Computed values

rigid-ion Morse (force field) run on BaZrO3 (BZO) (R-3) finished: mean atomic volume = 16.9 A^3/atom [expt.: BaZrO3 (Pm-3m): volume = 14.73 Å³/atom (diffraction)]
r2SCAN+D4 run on BeLiAs (P6_3mc) finished: mean atomic volume = 13.3 A^3/atom [expt.: BeLiAs (P4/nmm): volume = 14.57 Å³/atom (diffraction)]
DFT (r2SCAN) run on Si3Ge2Sn (I-4m2), at 1 GPa finished: mean atomic volume = 22.8 A^3/atom
r2SCAN+rVV10 run on NbBa2O4 (I4/mmm) finished: mean atomic volume = 15.9 A^3/atom
hybrid DFT (HSE06) run on ordered CaSn0.5Ge0.5P2 (I-4) finished: mean atomic volume = 25.0 A^3/atom
PET-OMat-S (machine-learned potential) run on SiO2 (silicon dioxide) (Pnma) finished: mean atomic volume = 12.0 A^3/atom [expt.: SiO2 (P3121): volume = 12.58 Å³/atom (diffraction)]
PET-OMat-S (machine-learned potential) run on PbOsBe (I4mm) finished: mean atomic volume = 16.3 A^3/atom
PET-MAD-S 1.6 (machine-learned potential) run on Cu2V3 (I4/mmm) finished: mean atomic volume = 12.5 A^3/atom
MACE-MPA-0 (machine-learned potential) run on Au2CaAs2 (I4/mmm) (remark: doubtful: it relaxed to a cell whose proportions differ from the given one's by over 8%) finished: mean atomic volume = 21.9 A^3/atom
PET-OMAD-S (machine-learned potential) run on SrAlGa4 (P6/mmm) finished: mean atomic volume = 20.1 A^3/atom
hybrid DFT (HSE06) run on ordered HgS0.5Se0.5 (I4_1/amd), at 2 gigapascals finished: mean atomic volume = 21.6 A^3/atom
DFT (r2SCAN) run on NbRb4O4 (C2/m) finished: mean atomic volume = 23.2 A^3/atom
PET-OMat-S (machine-learned potential) run on ZrPd6In (P4/mmm) finished: mean atomic volume = 16.4 A^3/atom
optPBE-vdW run on TaO (tantalum monoxide) (P4/nmm), +1.2% uniaxial strain parallel to [001] finished: mean atomic volume = 11.8 A^3/atom [expt.: unstrained TaO (Fm-3m): volume = 10.81 Å³/atom (diffraction)]
DFT-PBEsol run on GaAuO2 (R-3m), at 15 gigapascals finished: mean atomic volume = 11.1 A^3/atom
HISS run on delta′-niobium mononitride (P6_3/mmc) finished: mean atomic volume = 10.4 A^3/atom [expt.: volume = 10.55 Å³/atom (diffraction)]